Computed values

crystal & symmetry & system & theory & remark & highest Γ-point phonon frequency [cm-1] & measured \\
\hline
monoclinic ordered CdS0.25Se0.25Te0.5 & Pm & +3% equibiaxial strain in (001) & DFT-PBEsol & without LO-TO splitting & 246 & - \\
HgSb$_{3}$ & #221 & - & DFT (LDA) & without LO-TO splitting & 84 & - \\
half-Heusler HfNiSi & - & - & PET-OMat-S (machine-learned potential) & without LO-TO splitting & 306 & - \\
CsCl-type CoGa & - & - & PET-MAD-S 1.6 (machine-learned potential) & without LO-TO splitting & 244 & - \\
stannous fluoride & #92 & +1.6% uniaxial strain along [100], other dimensions held & PET-OMat-S (machine-learned potential) & without LO-TO splitting & 407 & - \\
hexagonal-diamond Ge & P63/mmc & +3.6% shear strain between [11-20] and [0001] & AM05 & without LO-TO splitting & 298 & unstrained Ge (4-layer polytype, P63/mmc): highest zone-centre phonon 299 cm⁻¹ (powder, Raman) \\
ordered In$_{0.5}$Al$_{0.5}$P & #115 & -0.8% biaxial strain in the (001) plane & DFT-PBE & without LO-TO splitting & 406 & - \\
ordered Zr$_{0.5}$Hf$_{0.5}$O$_{2}$ & #115 & - & rev-vdW-DF2 & without LO-TO splitting & 665 & - \\
rutile tin dioxide & #136 & +1% biaxial strain in the (110) plane & AM05 & without LO-TO splitting & 727 & unstrained SnO2 (rutile (cassiterite), P42/mnm): highest zone-centre phonon 773 cm⁻¹ (Raman) \\
tin ditelluride & #227 & - & DFT (LDA) & without LO-TO splitting & 135 & - \\
TlGaSTe & #69 & - & SevenNet-0 (machine-learned potential) & without LO-TO splitting & 269 & - \\
Cs$_{2}$OsBr$_{6}$ & #225 & - & MACE-MPA-0 (machine-learned potential) & without LO-TO splitting & 194 & - \\
manganese metagermanate & #161 & - & PET-OMat-S (machine-learned potential) & not the ground state; without LO-TO splitting & 682 & - \\
InGa$_{2}$NAs$_{2}$ & #156 & - & DFT-PBE & without LO-TO splitting & 492 & - \\
Ru$_{3}$Ga$_{4}$ & #12 & - & DFT-PBEsol & without LO-TO splitting & 268 & - \\
HfZrTi$_{2}$N$_{4}$ & #47 & - & DFT-PBEsol & without LO-TO splitting & 626 & - \\
cubic perovskite potassium magnesium hydride & - & +0.75% biaxial strain in the (001) plane & PBE+D3 & without LO-TO splitting & 1193 & - \\
tungsten disulfide & #194 & -3% biaxial strain in the (0001) plane, other dimensions held & PBE+D3(BJ) & without LO-TO splitting & 452 & WS2 (P63/mmc): highest zone-centre phonon 438 cm⁻¹ (at 300 K, by infrared reflectance, on a pressed pellet) \\
Ga4NP2Sb & P-4m2 & - & PET-OMAD-S (machine-learned potential) & without LO-TO splitting & 445 & - \\
orthorhombic zinc monoantimonide & #61 & +2% uniaxial strain along [100], other dimensions held & MACE-MPA-0+D3(BJ) (machine-learned potential) & without LO-TO splitting & 195 & unstrained ZnSb (orthorhombic, Pbca): highest zone-centre phonon 195 cm⁻¹ (single crystal, infrared reflectivity) \\
Nb$_{6}$PbSn & #200 & - & PET-OMAD-S (machine-learned potential) & without LO-TO splitting & 199 & - \\
GePbC$_{2}$ & #187 & - & rVV10 & without LO-TO splitting & 737 & - \\
indium monosulfide & - & sheet, +1.5% uniaxial strain along a shortest lattice vector & PET-OMAD-S (machine-learned potential) & without LO-TO splitting & 286 & - \\
manganese telluride & #225 & - & SevenNet-0 (machine-learned potential) & without LO-TO splitting & 102 & MnTe (F-43m): highest zone-centre phonon 190 cm⁻¹ (film, 17 K, Raman scattering) \\
CsCl-type ruthenium aluminide & - & -1.2% uniaxial strain along [001] & DFT-PBE & without LO-TO splitting & 313 & - \\
In3AlP2As2 & Pmm2 & - & DFT-r2SCAN & without LO-TO splitting & 377 & - \\
InAlPBi & #160 & - & DFT-PBEsol & without LO-TO splitting & 403 & - \\
monoclinic gallium(III) sulfide & #9 & - & PET-OMat-S (machine-learned potential) & without LO-TO splitting & 388 & highest zone-centre phonon 407 cm⁻¹ (powder, Raman scattering) \\
zinc-blende aluminum phosphide & #216 & at 3 GPa & r2SCAN+D3(BJ) & without LO-TO splitting & 462 & AlP (F-43m) at ambient pressure: zone-centre TO phonon 54.6 meV (300 K) \\
Mg$_{2}$HgS$_{2}$Se & #8 & on the lattice of Cd2HgS2Se & DFT-r2SCAN & without LO-TO splitting & 308 & - \\
ordered Ga$_{0.75}$Al$_{0.25}$N & #215 & +0.8% biaxial strain in the (001) plane & DFT-PBEsol & without LO-TO splitting & 688 & - \\
Sc2InN3 & Immm & - & DFT (LDA) & without LO-TO splitting & 563 & - \\